DFT-LDA gives As (Pm-3m) a mean atomic volume of 19.2 A^3/atom. Experiment gives As (R-3m) a volume of 21.33 Å³/atom (78 K, diffraction).
GGA-PBEsol predicts that VSe (vanadium(II) selenide) (Fm3̄m, #225) (started as rocksalt) (remark: not the ground state) has a magnetization M of 1.36 μ_B/atom.
GGA-PBEsol gives Pt₂Mn₃Mo₃ (P6̄m2, #187) (+1.6% uniaxial strain along [1-100]) a unit-cell parameter a of 5.495 Å, a c lattice constant of 4.208 Å, a ρ of 12.86 g/cm³, an average nearest-neighbor distance of 2.564 Å, a minimum distance from Mo to its nearest neighbors of 2.560 Å and a maximum first-shell Mo–neighbour separation r_max of 2.909 Å.
GGA-PBE gives ferroelectric lithium metatantalate (-1% biaxial strain in the (0001) plane) an out-of-plane strain ε⊥ for the (0001) orientation of 0.613 %.
GGA-PBE predicts that ordered InP₀.₅Sb₀.₅ (P3m1, #156) (at 3 GPa) has a DOS near EF (about ±0.2 eV) of 0.037 states/eV per atom.
GGA-PBEsol gives rutile molybdenum(IV) oxide (P4₂/mnm, #136) a unit-cell parameter a of 4.616 Å, a c lattice constant of 3.159 Å, a ρ of 6.313 g/cm³ and an average nearest-neighbor distance of 1.990 Å. Experiment gives MoO2 (P42/mnm) a = 4.847, c = 2.814 Å (diffraction). Experiment gives MoO2 (P21/c) a density of 6470 kg/m³, or 6.47 g/cm³ (298 K).
GGA-PBEsol predicts that Ca2TiVO6 (P4/mmm) (at 3 GPa) has a volumetric change of -1.478 %.
GGA-PBE gives NdGeSi (Imma, #74) (-3% biaxial strain in the (001) plane) a max. atomic spin moment ms of 3.067 μB and an average in-plane stress (σxx + σyy)/2 (tensile > 0) of -1.955 GPa.